{"formula": "triclinic Np2Cl8F", "sg": "P-1", "xc": "r2SCAN+rVV10", "bulk modulus B_0 [GPa]": 15}
{"formula": "tetragonal lithium hexafluorotitanate", "sg": "P4_2/mnm", "xc": "r2SCAN", "bulk modulus B_0 [GPa]": 57}
{"formula": "monoclinic thulia", "experiment": "bulk modulus 169 GPa (powder, pressure-volume equation of state)", "xc": "r2SCAN", "bulk modulus B_0 [GPa]": 172}
{"formula": "triclinic C7H12Ag3N3O6S", "sg": "P-1", "xc": "r2SCAN+rVV10", "bulk modulus B_0 [GPa]": 33}
{"formula": "Hf2Ti3Bi2", "sg": "C2/m", "xc": "r2SCAN", "bulk modulus B_0 [GPa]": 96}
{"formula": "orthorhombic BaRh2Ga5", "sg": "Immm", "xc": "r2SCAN", "bulk modulus B_0 [GPa]": 45}
{"formula": "Ru2PtAl3", "sg": "P4/mmm", "xc": "r2SCAN", "bulk modulus B_0 [GPa]": 217}
{"formula": "YMg2Ga2", "sg": "I4/mmm", "xc": "r2SCAN", "bulk modulus B_0 [GPa]": 63}
{"formula": "tetragonal Zr2TiInC", "sg": "P4/mmm", "xc": "r2SCAN", "bulk modulus B_0 [GPa]": 140}
{"formula": "CuSi64", "sg": "R-3m", "xc": "r2SCAN", "bulk modulus B_0 [GPa]": 97}
{"formula": "rhombohedral Rb3H6TeO6Cl3", "sg": "R-3c", "xc": "r2SCAN", "bulk modulus B_0 [GPa]": 19}
{"formula": "monoclinic Y6C3S2", "sg": "C2/m", "xc": "r2SCAN", "bulk modulus B_0 [GPa]": 92}